{"formula": "SnPbAg₂O₄", "sg": "P-6m2, No. 187", "xc": "GGA-PBEsol", "V/N [Å^3/atom]": 16}
{"formula": "IrLa₆O₁₂", "sg": "R-3, No. 148", "case": "+3% equibiaxial strain in (0001)", "xc": "GGA-PBEsol", "V/N [Å^3/atom]": 16}
{"formula": "In₄AuPd₅", "sg": "P4/mmm, No. 123", "case": "+1% equibiaxial strain in (100)", "xc": "GGA-PBEsol", "V/N [Å^3/atom]": 17}
{"formula": "CTe₂", "sg": "P4₂/mnm, No. 136", "case": "pressure: 1 GPa", "xc": "HSE06+D3", "V/N [Å^3/atom]": 34}
{"formula": "chalcopyrite AlAgS₂", "case": "-1% equibiaxial strain in (100)", "expt.": "unstrained AlAgS2 (I-42d): volume 20.80 Å³/atom (diffraction)", "xc": "PET-OMat-S+D3(BJ) (machine-learned potential)", "V/N [Å^3/atom]": 21}
{"formula": "Bi₂TeO₆", "sg": "Cmce, No. 64", "xc": "MACE-MPA-0+D3(BJ) (machine-learned potential)", "V/N [Å^3/atom]": 14}
{"formula": "α-Sc", "expt.": "volume 24.81 Å³/atom (diffraction)", "xc": "GGA-PBEsol", "V/N [Å^3/atom]": 24}
{"formula": "C₈H₆N₂S₆", "sg": "P2₁/c, No. 14", "case": "pressure: 1.5 GPa", "expt.": "C8H6N2S6 (P21/c) at ambient pressure: volume 13.60 Å³/atom (150 K, diffraction)", "xc": "r2SCAN+D3(BJ)-ATM", "V/N [Å^3/atom]": 12}
{"formula": "HFeOSe", "sg": "Pm, No. 6", "case": "-3% equibiaxial strain in (010)", "xc": "PET-OMat-S (machine-learned potential)", "remark": "doubtful: it relaxed to a cell whose proportions differ from the given one's by over 8%", "V/N [Å^3/atom]": 15}
{"formula": "Cu₃Nb₂Ti₂", "sg": "P3m1, No. 156", "xc": "PET-MAD-S 1.6 (machine-learned potential)", "V/N [Å^3/atom]": 15}
{"formula": "Hg₃CdS₂TeSe", "sg": "Imm2, No. 44", "case": "ordered Imm2 structure with 50% unlike-atom pairs", "xc": "GGA-PBEsol", "V/N [Å^3/atom]": 28}
{"formula": "PdAgSn6", "sg": "P-1", "xc": "HSE", "V/N [Å^3/atom]": 25}
{"formula": "Co₄MoTi₅", "sg": "P4/mmm, No. 123", "case": "+1.5% equibiaxial strain in (001)", "xc": "r²SCAN", "V/N [Å^3/atom]": 14}
{"formula": "antiperovskite La3InN", "sg": "Pm-3m", "case": "+4.5% biaxial strain in the (001) plane", "expt.": "unstrained La3InN (Pm-3m): volume 26.96 Å³/atom (diffraction)", "xc": "GGA-PBEsol", "V/N [Å^3/atom]": 28}
{"formula": "IrLa₄O₇", "sg": "C2/m, No. 12", "case": "pressure: 6 GPa", "xc": "vdW-DF-cx", "V/N [Å^3/atom]": 15}
{"formula": "NaBiW2O8", "sg": "C2/m", "xc": "GGA-PBEsol", "V/N [Å^3/atom]": 13}